Simulation summary

Calculations on InAl2As2Sb (Cm) with DFT (PBE) yield a mass density of 4.439 g/cm3, an average nearest-neighbor distance ⟨dNN⟩ of 2.545 Å, a lattice parameter a of 14.09 Å, a b-axis length of 4.271 Å, a unit-cell edge length c of 6.044 Å and a conventional unit cell angle β of 115.1 deg.

Calculations on FeNiSi2 (P21) (-4.5% isotropic strain within the (001) plane) with DFT (PBE) yield an average volume per atom of 10.6 Å³ per atom.

With DFT-LDA, we obtain for HfTiO4 (Cm) (+1% biaxial strain in the (010) plane) a calculated band gap of 2.98 eV. In the lab, HfTiO4 (orthorhombic, Pbcn) shows an optical gap of 3.42 eV (film, as deposited, indirect allowed transition, XPS Hf:Ti 0.48:0.52, optical absorption).

Calculations on Hg2STe (R-3m) (at 3 GPa) with PW91 yield an electronic density of states near the Fermi level (within about 0.2 eV) of 0.506 states/eV per atom and a Fermi velocity averaged over the Fermi surface of 6.211 10⁵ m/s.

With DFT (PBE), we obtain for cubic TiO2 (Fm-3m) (remark: without LO-TO splitting) an ω_max(Γ) of 565 cm-1. As measured, TiO2 (rutile, P42/mnm) has a highest zone-centre phonon of 826 cm⁻¹ (Raman).

Calculations on Pb3HfTi2O9 (Cmmm) (at 4 GPa) with DFT (PBEsol) yield a calculated band gap of 2.01 eV.

With DFT-LDA, we obtain for Cd2SSe (Cm) (+3% [100]/[010] shear strain) a calculated band gap of 0.55 eV.

With PET-OMat-S (machine-learned potential), we obtain for CrVO4-type PVO4 (-1.5% isotropic strain within the (001) plane) a strain energy per atom of 3.813 meV per atom and an avg. in-plane stress (+ = tension) of -3.611 GPa.

Calculations on InScO3 (P3m1) with DFT (PBE) yield an electron effective mass m* of 0.29 m₀.

Calculations on Li2Ga (P-62m) with PET-OMat-S (machine-learned potential) yield an average volume per atom of 16.1 Å³ per atom. In experiments on Li2Ga (Cmcm), the volume is 15.83 Å³/atom (diffraction).

With DFT (PBEsol), we obtain for Fe3CoNi8 (Pmmm) an electronic density of states near the Fermi level (within about 0.4 eV) of 0.838 states/eV per atom, a spin polarization near the Fermi level of -53.96 % and a highest spin magnetic moment among all atomic sites of 2.802 Bohr magnetons.

Calculations on GeSSe (Pc) with HSE03 (remark: doubtful: it includes the strain energy of another functional's geometry) yield an E − E(I212121 ordering) of 0.714 meV per atom.

With PBE+D3, we obtain for Sn6C5Ge (P3m1) (at 2 GPa) an electronic density of states near the Fermi level (within about 0.4 eV) of 0.164 states/eV per atom.

With PET-OMat-S (machine-learned potential), we obtain for YAl3Ga2N6 (P3m1) (-2.4% isotropic strain within the (0001) plane) (remark: without LO-TO splitting) an ω_max(Γ) of 748 cm-1.

Calculations on cubic GaAs (+3% isotropic strain within the (001) plane) with MACE-MPA-0 (machine-learned potential) yield a strain energy per atom of 10.38 meV per atom and an avg. in-plane stress (+ = tension) of 2.233 GPa.

Calculations on CaMgNH (I41md) (-1.5% isotropic strain within the (100) plane) with DFT (PBE) yield a calculated band gap of 1.55 eV.